| formula | space group | case | experiment | method | result |
|---|---|---|---|---|---|
| CuGe2P3 | #9 | - | - | r²SCAN+rVV10 | volume 18.9 Å³ per atom |
| LiHgGaF6 | #163 | temperature: 300 | - | r²SCAN | share of the heat-carrying phonons' scattering that is by four-phonon collisions at 300 K by the Boltzmann equation in r2SCAN 11 %; free path beyond which half of the heat is carried at 300 K by the Boltzmann equation in r2SCAN 14.8 nm |
| Na2BaAg2Se3 | P4mm | - | - | r²SCAN+rVV10 | formation energy -1.04 eV per atom |
| CeMg2Si2-type BaPd2As2 | - | - | - | r²SCAN | resistivity at 300 K 27.6 μΩ cm |
| layered perovskite K2SrTa2O7 | - | - | optical gap 3.8 eV (roughly, at an unstated temperature, by diffuse reflectance, on a powder) | HSE | calculated band gap 3.61 eV |
| TlBa2BiS4 | C2/m | - | - | r²SCAN+rVV10, averaged at 300 K | mean hole mass 0.38 mₑ |
| monoclinic LaS2 | - | - | - | r²SCAN | hole mass in the heaviest direction 6.63 mₑ; holes' distance to the next band at their edge 0.00 eV; electrons' least distance to the next band, among the states near their edge 1.16 eV; holes' least distance to the next band, among the states near their edge 0.00 eV; complexity factor of the holes 6.6 |
| CsW2O6 | Fd-3m | - | - | r²SCAN | density 7.18 g/cm³; energy above competing phases 28 meV/atom; cohesive energy 6.09 eV/atom; states at Fermi level 0.49 per eV per atom |
| CuScTe2 | #10 | - | - | HSE06+D3 | calculated band gap 0.31 eV |
| InAlF4 | P4/mmm | start: r²SCAN | - | GW (G0W0@r²SCAN) | calculated band gap 5.69 eV |
| Mg3BN3 | P4/mmm | - | - | r²SCAN | electronic permittivity 4.67 |
| Sr5Tl4I2 | #139 | - | - | r²SCAN+rVV10 | volume 34.4 Å³ per atom |
| Sn2(BO3)Cl | #150 | - | - | DD-RSH-CAM with spin-orbit coupling | calculated band gap 4.38 eV |
| Cs2RbAlCl6 | #225 | - | - | r²SCAN+rVV10 | formation energy -2.20 eV per atom |
| Li2CoScO4 | #166 | - | - | r²SCAN+rVV10 | density 4.24 g/cm³; energy above competing phases 78 meV/atom; cohesive energy 5.45 eV/atom |
| RhSCl | #216 | temperature: 300 | - | Boltzmann equation in r²SCAN | mean lattice thermal conductivity in r2SCAN at 300 K 11.4 W/(m K) |
| Ca3MgTiN4 | Pnna | - | - | a learned potential, on a structure that the potential relaxed and DFT didn't | volume by a learned potential, on a structure that it relaxed and DFT didn't 14.68 Å³ per atom; formation energy by a learned potential, on a structure that it relaxed and DFT didn't -1.127 eV per atom; energy above rivals by a learned potential, on a structure that it relaxed and DFT didn't 69 meV per atom |
| LaPt3 | #221 | - | - | r²SCAN | net magnetic moment 0.00 μB per atom |
| Na5BaHg2 | P4/mmm | - | - | r²SCAN+rVV10 | density 4.21 g/cm³; energy above competing phases 23 meV/atom; cohesive energy 1.37 eV/atom; states at Fermi level 0.48 per eV per atom |
| NbOBrCl | C2 | - | - | r²SCAN+rVV10 with independent particles and HSE06's gap | electronic permittivity by independent particles 5.43; limiting solar efficiency of a film 500 nm thick 12.7 %; absorption coefficient at 589 nm 1.20 per μm |
| Ca3Pd4In4 | #217 | - | - | r²SCAN | formation energy -0.63 eV per atom |
| PdZrSe2 | #156 | - | - | r²SCAN | static dielectric constant 33.8 |
| Sn2AsSe | #166 | - | - | PBEsol with the coupling to phonons | Sommerfeld coefficient γ 13.96 mJ/(mol K²) |
| TlHgF2 | #12 | - | - | rev-vdW-DF2 | net magnetic moment 0.00 μB per atom |
| B2 ScIr | Pm-3m | - | - | GGA-PBEsol | logarithmic mean energy of the phonons that couple 13.6 meV; product of λ and the phonons' mean square energy 20 meV² |
| BaCaP2 | #166 | - | - | r²SCAN | net magnetic moment 0.00 μB per atom |
| Mg(ClO2)2 | #15 | - | - | r²SCAN+rVV10 | static dielectric constant 5.1 |
| CsRa2LuS4 | #65 | - | - | r²SCAN+rVV10 | density 5.83 g/cm³; energy above competing phases 66 meV/atom; cohesive energy 4.77 eV/atom |
| NaGeP | #160 | - | - | r²SCAN+rVV10 | formation energy -0.36 eV per atom |
| BaSrH3 | #187 | - | - | r²SCAN | net magnetic moment 0.20 μB per atom |
| KZn4AsP2 | #160 | - | - | r²SCAN | hole mass in the heaviest direction 5.79 mₑ; holes' distance to the next band at their edge 0.00 eV; electrons' least distance to the next band, among the states near their edge 0.98 eV; holes' least distance to the next band, among the states near their edge 0.00 eV; complexity factor of the electrons 16.8 |
| RbCa2ScO4 | Cmmm | gap: G0W0 | - | the Bethe-Salpeter equation (on r²SCAN's bands) | binding energy of the lowest singlet exciton by the Bethe-Salpeter equation 0.515 eV; height of the first bright exciton above the lowest singlet 471 meV; height of the lowest singlet exciton above the lowest triplet 66.0 meV |